Calculated properties

Within r²SCAN, quasi-harmonic to first order, Mg2GeO4 (Fd-3m) is found to have a r2SCAN-calculated average linear thermal expansivity at T = 300 K of 6.8 ppm/K, a linear thermal expansivity α averaged from 300 K to 1000 K using the r2SCAN meta-GGA of 8.8 ppm/K, a Grüneisen γ (300 K, r²SCAN) of 1.20 and a thermal pressure coefficient αK_T at 300 K calculated with r²SCAN of 3.49 MPa/K. Zr$_{4}$Cr$_{4}$Si$_{7}$ (I4/mmm) (no spin) was studied in DFT (r2SCAN), where its formation energy equals -0.57 eV atom⁻¹. Ba2AuBi (Fm-3m) was studied in hybrid DFT (HSE06), where its calculated min. direct gap equals 1.18 eV and its bandgap calculated with spin–orbit coupling (SOC) equals 0.58 eV. Within r²SCAN+rVV10, the (001) CuAu-type InGaAs$_{2}$ surface is found to have a surface energy of 0.90 J/m^2. Within PBE0, La2MoO6 (I-42m) is found to have a calculated min. direct gap of 6.06 eV, a density of 5.25 g/cc and a ΔE vs. competing phases of 64 meV/atom. In experiments on it, the band gap is 3.65 eV (powder, absorption edge from reflection spectrum). Within DFT (r2SCAN), MgRhSb (F-43m) is found to have a formation energy of -0.57 eV atom⁻¹. Within DFT (r2SCAN), CeMnH$_{4}$ (Cmcm) (remark: not an altermagnet) is found to have a maximum spin polarization of the current over all directions of 0.00 %, a maximum altermagnetic splitting ΔE$_{max}$ of 0.00 eV and an avg. altermagnetic splitting ΔE$_{avg}$ of 0.000 eV. Within r²SCAN+rVV10, Cs$_{2}$Te$_{5}$ (Cmcm) is found to have a calculated bandgap energy of 0.54 eV. Within DFT (r2SCAN), the (0001) Mn$_{2}$FeTaO$_{6}$ surface (R3) is found to have a surface energy of 0.89 J/m^2. Within revTPSS, CaNiIn$_{5}$ (P4/mmm) is found to have an average volume per atom of 22.0 A^3/atom. Within GW (G₀W₀@HSE06), scheelite strontium tungstate (I4$_{1}$/a) is found to have a calculated bandgap energy of 7.40 eV. Within DFT (r2SCAN), the (001) ScGa$_{7}$N$_{8}$ surface (Cm) (another cut) is found to have a surface energy of 1.77 J/m^2.